r²SCAN+rVV10 run on NaTlO2 (I-42d) finished: average volume per atom = 15.4 A^3/atom
DFT-r2SCAN run on AgGaSi2As2P2 (031) (No. 5) finished: surface energy σ = 0.68 J/m2
r²SCAN, without spin-orbit coupling, over all directions run on strontium bromide SrBr2 (No. 61) finished: effective mass of electrons = 0.33 m0
G0W0 with spin-orbit coupling run on NbO2I (Cm) finished: computed E_g = 2.56 eV
DFT-r2SCAN run on VMn7Co4Zn2Ga2 (P-42m), (100) surface finished: surface energy σ = 1.98 J/m2
DFT-r2SCAN run on CaGa2P2 (P2/m) finished: average volume per atom = 20.9 A^3/atom
Eliashberg theory (on r²SCAN's linear response, with PBEsol's spin-orbit correction) run on vanadium rhenium boride VReB2 (No. 109), spin-orbit: if heavy finished: coherence length ξ of the defect-free superconductor from r2SCAN, with any correction for spin-orbit interaction = 442 nm, r2SCAN pairing gap variation over the Fermi surface, with spin-orbit correction if any = 73 %, electron–phonon coupling constant times mean square phonon energy (r2SCAN, including any spin–orbit correction) = 687 meV²
DFT-HSE06 run on Al2Th2O5S2 (I4/mmm) finished: computed E_g^dir = 2.61 eV, computed band gap with SOC = 2.44 eV
r²SCAN+rVV10 run on Th3O4S (10-11) (No. 166) finished: surface energy σ = 1.29 J/m2
DFT-r2SCAN run on Ge3N4 (I-43d) finished: B_0 = 206 GPa; vs measured: Ge3N4 (Fd-3m): bulk modulus 254 GPa (room-temperature compression curve)
r²SCAN+rVV10 run on Li15Mg9Pd11AgSn12 (P3m1) finished: Young's modulus (Y) = 103 GPa
r²SCAN+D4 run on mercury oxide HgO (No. 194) finished: average volume per atom = 16.8 A^3/atom; vs measured: HgO (Imm2): volume 16.13 Å³/atom (diffraction)